Computed values

VWCN (space group P3m1) was studied in r2SCAN, where its cell volume per atom equals 9.7 Å³/atom. Within r2SCAN, trigonal Sn2GeSeTe2 (space group #156) is found to have a cell volume per atom of 29.7 Å³/atom. orthorhombic Co5Ni (space group #65) (under uniaxial strain of -0.8% in the [100] direction) was studied in r2SCAN+rVV10, where its cell volume per atom equals 10.6 Å³/atom. Within LDA, trigonal Ca2PdAu3In2 (space group #156) (under 2 GPa) is found to have a cell volume per atom of 20.2 Å³/atom. orthorhombic In3Al2B3P8 (space group #16) was studied in PET-OMAD-S+D3(BJ) (machine-learned potential), where its cell volume per atom equals 17.8 Å³/atom. trigonal In2Al4P5Sb (space group #156) (+0.5% (10-10) biaxial strain) was studied in PBEsol, where its cell volume per atom equals 23.5 Å³/atom. Within LDA, rhombohedral CdS (space group #160) (under uniaxial strain of -3% in the [1-100] direction) is found to have a cell volume per atom of 23.5 Å³/atom. In experiments on unstrained CdS (F-43m), the volume is 24.81 Å³/atom (diffraction). Within SOGGA11, Ag5Zn3 (space group P4/mmm) is found to have a cell volume per atom of 17.5 Å³/atom.